Calculated properties

r²SCAN+D3(BJ) gives 4H-GaSe (-2% [1-100] uniaxial strain) an average Poisson strain of 0.438 %.
DFT (PBEsol) gives Mg2Ge2P3Bi [C2] a speed of sound (shear waves, polycrystal) of 2.352 km s⁻¹ and a θ<sub>D</sub> from the mean sound velocity of 270.6 K.
r2SCAN meta-GGA gives ZnSr<sub>2</sub>BaSi<sub>2</sub>O<sub>8</sub> [P-3m1] ((11-20)-plane biaxial strain: -2.25%) a lowest optical phonon frequency at Γ (imaginary shown as negative) of 25.84 1/cm, an average electronic part of the relative permittivity of 3.286 and an orientationally averaged refractive index in the long-wavelength limit of 1.813.
AM05 predicts that ordered Sr<sub>0.5</sub>Ca<sub>0.5</sub>O [R-3m] ((11-20)-plane biaxial strain: -1.5%) has a V/N of 15 Å³ per atom.
MACE-MPA-0 (machine-learned potential) gives SeO<sub>3</sub> [Pnna] a V/N of 12 Å³ per atom. Experimentally, SeO3 (P-421c) has a volume of 15.32 Å³/atom (diffraction).
DFT-LDA gives PbSnGe<sub>2</sub>Si<sub>8</sub> [P1] ((010)-plane biaxial strain: -1.2%) a V/N of 22 Å³ per atom.
DFT-LDA gives SrPdF<sub>6</sub> (strontium palladium fluoride) [Fm-3m] ((001)-plane biaxial strain: +3%) a computed smallest valence-to-conduction band gap at the same k-point of 2.028 eV.
PET-OMat-S (machine-learned potential) gives Co<sub>3</sub>RhAs<sub>4</sub> (cobalt rhodium arsenide) [Pm] a G<sub>Hill</sub> of 69.89 GPa, an aggregate Young's modulus Y (VRH) of 181.9 GPa, a maximum phonon frequency at Γ (simulation cell) of 282.0 1/cm, an excess enthalpy over a mechanical mixture of Pnma RhAs and Pnma CoAs of 16.32 meV atom⁻¹, a ν<sub>H</sub> of 0.302 and a polycrystalline longitudinal sound velocity of 5.372 km s⁻¹.